Calculated properties

When rock-salt tin arsenide is calculated with PET-OMAD-S (machine-learned potential), the mean atomic volume is 23 Å3/atom.
We ran vdW-DF-cx on CdCl2-type cobalt chloride and found that its mean atomic volume is 20 Å3/atom. Measurements on CoCl2 (R-3m) find a volume of 21.09 Å³/atom (diffraction).
When HfCoSi in F-43m, cubic is calculated with DFT (PBE), the mean atomic volume is 16 Å3/atom.
When ordered CdSe<sub>0.5</sub>Te<sub>0.5</sub> in P3m1, trigonal is calculated with DFT (PBE), the mean atomic volume is 33 Å3/atom.
When CaGaGeH in P3m1, trigonal is calculated with revPBE+D3(BJ), the mean atomic volume is 17 Å3/atom. Experimentally, it has a volume of 17.90 Å³/atom (diffraction).
When Hf<sub>3</sub>Si<sub>3</sub>N<sub>8</sub> in C2, monoclinic is calculated with DFT (PBEsol), the mean atomic volume is 12 Å3/atom.
We ran EAM (force field) on Al<sub>3</sub>Ag in Pm-3m, cubic and found that its mean atomic volume is 17 Å3/atom.
When ordered In<sub>0.8</sub>Ga<sub>0.2</sub>As<sub>0.2</sub>P<sub>0.2</sub>Sb<sub>0.6</sub> in Cm, monoclinic is calculated with PBE+D3, the mean atomic volume is 31 Å3/atom.